{"compound": "CaBe2Ge2-type Ni2LaAs2", "method": "r²SCAN", "density [g/cm³]": 7.92, "cohesive energy [eV/atom]": 4.72, "states at Fermi level [per eV per atom]": 0.38}
{"compound": "Be2PdRu2", "space_group": "I4/mmm", "method": "PBEsol", "logarithmic mean energy of the phonons that couple [meV]": 25.3, "London penetration depth without defects [nm]": 51, "coherence length without defects [nm]": 310, "spread of the superconducting gap over the Fermi surface [%]": 67, "product of λ and the phonons' mean square energy [meV²]": 404}
{"compound": "PtYSi", "space_group": "Pnma", "system": "spin-paired calculation", "method": "r²SCAN", "volume [Å³ per atom]": 19}
{"compound": "Y5Ca3As4", "space_group": "P4mm", "method": "a learned potential, which relaxed it where DFT didn't", "volume, as a learned potential alone relaxes it [Å³ per atom]": 30.02, "formation energy, as a learned potential alone relaxes it [eV per atom]": -1.118, "energy above rivals, as a learned potential alone relaxes it [meV per atom]": 65}
{"compound": "Sc2B2N", "space_group": "R-3m", "method": "r²SCAN", "volume [Å³ per atom]": 11}
{"compound": "NbW", "space_group": "Cmmm", "method": "r²SCAN", "spin polarisation of the current, negative for the minority spin [%]": 0.0}
{"compound": "CdHg2Cl2F4", "space_group": "P-3m1", "method": "r2SCAN+rVV10", "energy of formation [eV per atom]": -1.7}
{"compound": "AcLiSb2Se", "space_group": "Cm", "system": "wavelength: 1064, thickness: 10", "method": "r2SCAN+rVV10", "least plasma energy over polarisations [eV]": 0.75, "ratio of the second-greatest to the greatest of the three principal plasma energies": 0.42, "reflectance at 1064 nm [%]": 65, "plasmonic quality −ε1/ε2 at 1064 nm": 0.74, "lightness L*": 79, "redness a*": -3}
{"compound": "SnHfBa2O6", "space_group": "Fm-3m", "method": "r²SCAN", "net moment [μB per atom]": 0.0}
{"compound": "cesium aluminum molybdate", "space_group": "P-3m1", "method": "r²SCAN", "calculated least direct gap [eV]": 4.36}
{"compound": "Au3Rb", "space_group": "P-62m", "method": "r²SCAN", "width of the clear window above the lowest plasmon [eV]": 0.00, "width of the hyperbolic range of photon energy [eV]": 2.13, "chroma C*": 2, "lightness L*": 75, "redness a*": 2, "yellowness b*": 0.00}
{"compound": "Rh3PrSi2", "space_group": "Imma", "method": "r2SCAN+rVV10", "density [g/cm³]": 8.68, "energy above competing phases [meV/atom]": -49, "states at Fermi level [per eV per atom]": 0.16}
{"compound": "TaCsP2", "space_group": "I-42d", "method": "r²SCAN", "density [g/cm³]": 4.44, "energy above competing phases [meV/atom]": 313, "cohesive energy [eV/atom]": 4.34}
{"compound": "Cd7Se6Br2", "space_group": "P-4m2", "method": "r2SCAN+D4", "density-of-states mass of the electrons [mₑ]": 0.15, "electrons' least distance to the next band, among the states near their edge [eV]": 0.75, "electron mass in the lightest direction [mₑ]": 0.14, "electron mass in the heaviest direction [mₑ]": 0.20, "electrons' distance to the next band at their edge [eV]": 0.95, "density-of-states mass of the holes [mₑ]": 2.13}
{"compound": "SiI3", "space_group": "R-3", "method": "HSE06+D3", "volume [Å³ per atom]": 39, "lab value": "volume = 40.90 Å³/atom (173 K, diffraction)"}
{"compound": "Be2SiC2", "space_group": "P42/nmc", "method": "r²SCAN", "volume [Å³ per atom]": 8}